Simulation summary

When NbNaCs₂OBr₅ (I4mm) is calculated with r2SCAN (remark: doubtful), the density ρ is 4.247 g/cm³.

When InGaZnO4 (R3m) is calculated with GAM, the directionally averaged hole effective mass (harmonic mean) is 1.269 m_e.

We ran SOGGA on nickel metaborate (C2/c) (spins parallel) and found that its largest on-site spin moment is 1.587 Bohr magnetons.

When AlInNSb (Pmc2₁) is calculated with PBEsol, the computed band-gap energy is 0.00 eV.

When Fe₃Ta₂Zr (P4/mmm) (+2.4% biaxial strain in the (001) plane, other dimensions held) is calculated with SCAN, the net magnetic moment μ is 0.39 Bohr magnetons per atom.

We ran rev-vdW-DF2 on POFCl2 (P21/c) and found that its formation enthalpy is -1.61 eV/atom.

When Co (Fm-3m) is calculated with LDA, the electronic density of states near the Fermi level (within about 0.2 eV) is 1.212 states/eV per atom, the Fermi-surface average of vF is 3.574 10⁵ m/s, the spin polarization near the Fermi level is -59.17 % and the largest on-site spin moment is 1.544 Bohr magnetons. In experiments on Co (cubic close-packed (fcc), nanocrystalline, Fm-3m), the ordered moment is 1.8 μB (film, 21.6 nm, for Co, 300 K, SQUID magnetometry).

We ran HSE06 on Au₃CuNi₂Pt₆Ir₄ (P1) (at 6 GPa) and found that its computed band-gap energy is 0.00 eV.